Simulation summary

FMg6NSi2 (#225) by PBEsol+U => calculated band-gap energy 0.00 eV
Mg5BeNiS8 (Immm) by DFT (r2SCAN) => formation energy per atom -1.22 eV atom⁻¹
AsB4GaSb4 (#8), (001) biaxial strain, ε = -3.6% by DFT (PBEsol) => calculated band-gap energy 0.00 eV
GeLiRhTi (#216), in the LiHfRhGe lattice by DFT-LDA => Voigt–Reuss–Hill shear modulus 61.16 GPa, Hill Young's modulus EH 155.1 GPa, c11 156.1 GPa, c12 88.68 GPa, c44 91.08 GPa
F6MoV (#148) by DFT (r2SCAN) => magnetic moment per atom 0.62 μB/atom
HfO9Pb3Ti2 (#6) by DFT (PBEsol) => formation energy per atom -2.42 eV atom⁻¹
stannite Cu2HgSiTe4 (I-42m), at 1 GPa by DFT (PBEsol) => volume 26.9 Å³/atom
CaLa2RhO6 (R-3), -1.5% biaxial strain in the (0001) plane by OFR2 => spin polarization near the Fermi level -92.16 %, highest spin moment of any atom 0.606 μ_B
Au2IrMg3 (#123) by hybrid DFT (HSE06) => DOS near EF (about ±0.2 eV) 0.209 states/eV per atom
Au3In2Pd3 (#47), uniaxial strain ε = -1% along [001] by DFT (r2SCAN) => longest center-to-vertex distance in the Pd coordination polyhedron 2.934 Å, mean lateral strain ε_lat 0.438 %
MgBeZn2Te4 (P3m1) by PBEsol+D3(BJ) => hole effective mass mh* harmonically averaged over directions 0.313 m_0
AuCa2IO2 (#166) by DFT (PBEsol) => bulk modulus K 58 GPa
CuMoNi4 (#97) by hybrid DFT (HSE06) (remark: doubtful: it includes the strain energy of another functional's geometry) => formation energy per atom 0.55 eV atom⁻¹
AgSiY (#194) by DFT (r2SCAN) (remark: without LO-TO splitting) => top zone-centre optical mode 307 1/cm
AuTe2Y (#164) by DFT (r2SCAN) (remark: doubtful: the cell is unstable against strain in DFT) => c11 82.51 GPa, c12 43.28 GPa, c13 47.08 GPa, c33 101.3 GPa, c44 -8.55 GPa
C2H5N7O4 (#14), at p = 0.5 GPa by rVV10 => volume 9.1 Å³/atom [experiment: C2H5N7O4 (P21/c) at ambient pressure: volume = 9.37 Å³/atom (153 K, diffraction)]
C24H12Cl6 (#2) by rVV10 => minimum optical phonon frequency ω_min at the Γ point (imaginary modes negative) 26.86 1/cm
C14H24N2NiO15P4 (#15), (001) biaxial strain, ε = +1% by rVV10 => magnetic moment per atom 0.03 μB/atom
AuC2Cr4Ge (#187) by DFT-LDA => formation energy per atom -0.09 eV atom⁻¹
Fe2Pt (#227), spin-parallel state by DFT-LDA => magnetic moment per atom 1.51 μB/atom
Pd3Pt (#65) by DFT (r2SCAN) => bulk modulus K 208 GPa
HfMo2C2 (R-3m) by DFT (PBEsol) => volume 12.1 Å³/atom
CaO9Ta7 (#123), in the BaTa7O9 lattice by DFT (r2SCAN) => bulk modulus K 211 GPa
Pb2Cd6S7Se (P3m1) by DFT-LDA (remark: doubtful: it includes the strain energy of another functional's geometry) => formation energy per atom -0.54 eV atom⁻¹